formula  symmetry  case  functional  volume [Å³ per atom]  experiment
MoVC$_{2}$  P$\bar{3}$m1  -  DFT (LDA)  9.5  -
Mg$_{4}$PbSi  P4/mmm  -  DFT (LDA)  22.8  -
HfWTiC  P$\bar{6}$m2  -  PET-OMAD-S (machine-learned potential)  14.8  -
hcp La  P63/mmc  -  DFT (PBEsol)  34.4  La (Fm-3m): volume = 37.30 Å³/atom (diffraction)
InN  -  P = 6 GPa  DFT (LDA)  14.4  InN (P63mc) at ambient pressure: volume = 15.39 Å³/atom (diffraction)
BaMg2Sb2  P-3m1  at 3 GPa  DFT (PBEsol)  29.6  BaMg2Sb2 (P-3m1) at ambient pressure: volume = 31.92 Å³/atom (diffraction)
MgCN$_{2}$  R$\bar{3}$m  (0001) in-plane biaxial strain of -1.2%  DFT (r2SCAN)  10.6  -
C15 LaNi2  Fd-3m  -  DFT (PBEsol)  15.8  volume = 16.80 Å³/atom (diffraction)
graphite (C)  P63/mmc  at 4 GPa  DFT (LDA)  7.9  C (P63/mmc) at ambient pressure: volume = 8.82 Å³/atom (diffraction)
rock salt YS  -  -  DFT (LDA)  19.9  volume = 20.65 Å³/atom (diffraction)
B$_{2}$AsSb  P$\bar{4}$m2  (001) in-plane biaxial strain of +1.2%  PBE+D4  15.9  -
dhcp Ag  -  (0001) in-plane biaxial strain of -1.5%  DFT (PBEsol)  16.3  unstrained Ag (P63/mmc): volume = 18.04 Å³/atom (diffraction)